DFT results

Within HSE06, ordered LiSr$_{0.5}$Ca$_{0.5}$Cl$_{3}$ in R3 is found to have a calculated electronic band gap of 6.99 eV.
CoCs$_{2}$Br$_{4}$Cl$_{2}$ in Immm was studied in r²SCAN+U+rVV10, where its calculated electronic band gap equals 0.00 eV.
the cesium potassium uranium oxide CsKU$_{2}$O$_{7}$ in P4/mmm was studied in r²SCAN, where its calculated electronic band gap equals 1.87 eV.
NaK$_{2}$BAs$_{2}$ in C2/m was studied in r²SCAN+rVV10, where its calculated electronic band gap equals 1.87 eV.
the francium copper protactinium selenide FrCuPaSe$_{3}$ in Cmcm was studied in HSE06, where its calculated electronic band gap equals 2.28 eV.
Within HSE06, the bismuth magnesium iridium oxide BiMg$_{2}$IrO$_{8}$ in Cmmm is found to have a calculated electronic band gap of 0.49 eV.
Within HSE06, the potassium molybdenum sulfide K$_{2}$Mo$_{9}$S$_{11}$ in R$\bar{3}$c is found to have a calculated electronic band gap of 0.00 eV.
ordered Mg$_{0.125}$Cd$_{0.875}$Te in F$\bar{4}$3m was studied in HSE06, where its calculated electronic band gap equals 1.76 eV.
Within HSE06, Hg$_{6}$TlSe$_{4}$Br$_{5}$ in I4/m is found to have a calculated electronic band gap of 2.61 eV.
Within r²SCAN+U, Fe$_{6}$O$_{7}$F$_{5}$ in C2 is found to have a calculated electronic band gap of 0.76 eV.
Within HSE06, the europium beryllium oxide EuBe$_{3}$O$_{4}$ in P$\bar{6}$2c is found to have a calculated electronic band gap of 2.46 eV.
Within HSE06, Fr2YInBr6 in Fm-3m is found to have a calculated electronic band gap of 3.50 eV.
Within r²SCAN, intermetallic Y$_{3}$Pt$_{8}$Au in R3m is found to have a calculated electronic band gap of 0.00 eV.
ordered AgAlTe$_{1.5}$S$_{0.5}$ in C2 was studied in HSE06, where its calculated electronic band gap equals 2.16 eV.
Y3ONS2 in C2/m was studied in HSE06, where its calculated electronic band gap equals 3.23 eV.
the lead manganese neptunium oxide PbMnNpO$_{5}$ in P$\bar{1}$ was studied in r²SCAN+U, where its calculated electronic band gap equals 1.51 eV.
Mg4Al5 in P63/mmc was studied in r²SCAN, where its calculated electronic band gap equals 0.00 eV.
Nb$_{2}$Tl$_{5}$S$_{4}$Cl$_{9}$ in Immm was studied in HSE06, where its calculated electronic band gap equals 2.42 eV.
ZnLi$_{4}$TeO$_{6}$ in C2 was studied in HSE06, where its calculated electronic band gap equals 4.78 eV.
the sodium thallium sulfide NaTlS$_{2}$ in R$\bar{3}$m was studied in r²SCAN, where its calculated electronic band gap equals 1.05 eV.
Within r²SCAN, intermetallic Sc$_{3}$Pd$_{5}$In in P6$_{3}$/mcm is found to have a calculated electronic band gap of 0.00 eV.
Within r²SCAN, SrLa2MgIr in P4/mmm is found to have a calculated electronic band gap of 0.00 eV.
As2O3 in P42/n was studied in HSE06, where its calculated electronic band gap equals 4.70 eV. In the lab, As2O3 (phase not stated) shows a band gap of 4.0 eV (approximate value).
Within HSE06, Tl3BeF5 in I4/mcm is found to have a calculated electronic band gap of 4.55 eV.
Sr3SiO in Imma was studied in HSE06, where its calculated electronic band gap equals 0.57 eV. In experiments on Sr3SiO (Pnma), the band gap is 0.84 eV (powder, diffuse reflectance).
Within HSE06, MgCoF6 in P-31c is found to have a calculated electronic band gap of 3.53 eV.
Rb2YBiS4 in P2/m was studied in HSE06, where its calculated electronic band gap equals 2.74 eV.
Sn2(SO4)3 in P-1 was studied in HSE06, where its calculated electronic band gap equals 4.67 eV.
Within HSE06, La2NiRhO6 in P21/c is found to have a calculated electronic band gap of 1.64 eV.
the cesium rubidium cerium fluoride CsRbCeF$_{6}$ in P$\bar{3}$1c was studied in HSE06, where its calculated electronic band gap equals 5.49 eV.
Within HSE06, K3AsBr6 in P21/c is found to have a calculated electronic band gap of 3.87 eV.
Within r²SCAN, SrPdSn in P-62m is found to have a calculated electronic band gap of 0.00 eV.